Mo3S4Se2 (Cm), sheet, 2 layers by DFT (r2SCAN) (remark: doubtful) → conduction band minimum below the vacuum level 3.84 eV
Al3 As3 Ga2 P2 (Imm2), (100) slab, 8.0 Å thick film by DFT-PBEsol → conduction band minimum below the vacuum level 4.09 eV
alpha-quartz SiO$_{2}$ (P3$_{1}$21), (0001) slab, 10.9 Å thick film by HSE06@PBE → conduction band minimum below the vacuum level 4.18 eV [experimental value: SiO2 (phase not stated): electron affinity = 0.9 eV]
Al1 Ga1 N2 (R3m), (11$\bar{2}$0) slab, 4.7 Å thick film by DFT-PBEsol → conduction band minimum below the vacuum level 4.02 eV
alpha-GeSe, sheet, 1 monolayer by DFT (LDA) → conduction band minimum below the vacuum level 3.56 eV [experimental value: GeSe (Pnma): electron affinity = 4.27 eV (ionisation energy less the band gap)]
S2 W1 (P6$_{3}$/mmc), sheet, 1 monolayer by DFT (LDA) → conduction band minimum below the vacuum level 4.04 eV [experimental value: S2 W1 (R3m): electron affinity = 3.62 eV (film, 1 layer, inverse photoemission with UPS)]
wurtzite CdTe (P6$_{3}$mc), (10$\bar{1}$0) slab, 11.9 Å thick film by PBE+D3(BJ) → conduction band minimum below the vacuum level 3.95 eV [experimental value: CdTe (F-43m): electron affinity = 4.5 eV (300 K)]
As3 Ga4 In1 Sb2 (Cm), (010) slab, 4.2 Å thick film by DFT (LDA) → conduction band minimum below the vacuum level 3.90 eV
As1 Be1 Li1 (P4/nmm), (100) slab, 5.6 Å thick film by SCAN → conduction band minimum below the vacuum level 3.71 eV
CsRb3IrCuC4 (P3m1), (11-20) surface, 10.9 Å film by DFT-PBEsol → conduction band minimum below the vacuum level 1.27 eV
AlN (Fm-3m), (001) surface, 6.1 Å film by rVV10 → conduction band minimum below the vacuum level 2.17 eV [experimental value: AlN (P63mc): electron affinity = 1.9 eV]
S1 Se1 Te1 Zn3 (Cm), (010) slab, 4.1 Å thick film by PBE+D3(BJ) → conduction band minimum below the vacuum level 3.24 eV
BaSnF6 (R-3), (11-20) surface, 3.8 Å film by DFT-PBE → conduction band minimum below the vacuum level 3.48 eV
Ga2TeSe (P3m1), sheet, 2 layers by r2SCAN+D3(BJ) (remark: doubtful) → conduction band minimum below the vacuum level 3.72 eV
Mg1 O2 Zn1 (P4/mmm), (110) slab, 12.7 Å thick film by DFT (LDA) → conduction band minimum below the vacuum level 3.53 eV
N4 Si3, (0001) film, ~7 Å thick, outermost N replaced by Sb by revPBE+D3(BJ) → conduction band minimum below the vacuum level 3.47 eV
Bi4 S3 Te3, sheet by HSEsol → conduction band minimum below the vacuum level 4.90 eV
Hf1 O4 Zr1 (I4$_{1}$/a), (110) slab, 7.1 Å thick film by DFT-PBEsol → conduction band minimum below the vacuum level 2.28 eV
Al2 P1 Sb1 (P3m1), (11$\bar{2}$0) slab, 6.1 Å thick film by HSE06@PBE → conduction band minimum below the vacuum level 4.34 eV
Al1 Ga1 O3, (100) film, slab thickness of about 12 Å, indexed in the ordered cell, Al atoms nearest the surface replaced with In by DFT (r2SCAN) → conduction band minimum below the vacuum level 4.08 eV
Cl1 F1 Li2 (P3m1), (11$\bar{2}$0) slab, 14.2 Å thick film by r2SCAN0+D4 → conduction band minimum below the vacuum level 1.04 eV
C1 Cd1 Se1 Zr1 (P3m1), (11$\bar{2}$0) slab, 4.0 Å thick film by DFT (r2SCAN) → conduction band minimum below the vacuum level 2.78 eV
As1 Ga2 N1 (R3m), (11$\bar{2}$0) slab, 7.2 Å thick film by DFT-PBEsol → conduction band minimum below the vacuum level 4.41 eV
trigonal Te (P3121), (10-11) surface, 9.5 Å film by rSCAN → conduction band minimum below the vacuum level 4.55 eV [experimental value: Te (P3121): electron affinity = 4.6 eV]
Mo1 S4 W1, Se$_\text{S}$ center (next to 1 Mo and 2 W) in a sheet, 1 out of 24 by DFT-PBE (remark: doubtful) → conduction band minimum below the vacuum level 3.81 eV
galena (PbS), (110) slab, 12.7 Å thick film by DFT (LDA) → conduction band minimum below the vacuum level 3.84 eV [experimental value: PbS (Fm-3m): electron affinity = 4.6 eV (300 K)]
Al2 As1 P1 (R3m), (11$\bar{2}$0) slab, 3.9 Å thick film by DFT (LDA) → conduction band minimum below the vacuum level 4.00 eV
Al1 Ga1 In1 P3 (Cm), (010) slab, 3.9 Å thick film by DFT-PBEsol → conduction band minimum below the vacuum level 3.77 eV
C2 Mg1 (I4/mmm), (001) slab, 14.1 Å thick film by DFT-PBE → conduction band minimum below the vacuum level 4.69 eV
Ag1 Cu1 S1 (Cmcm), (010) slab, 10.1 Å thick film by DFT-PBEsol → conduction band minimum below the vacuum level 4.56 eV
CuPt-type Ga$_{2}$AsSb, (11$\bar{2}$0) slab, 4.2 Å thick film by optB88-vdW → conduction band minimum below the vacuum level 3.84 eV
CsCl-type KCl, (110) slab, 10.6 Å thick film by DFT (r2SCAN) → conduction band minimum below the vacuum level 0.76 eV [experimental value: KCl (Fm-3m): electron affinity = 0.6 eV (published photoelectric threshold minus luminescence-excitation gap)]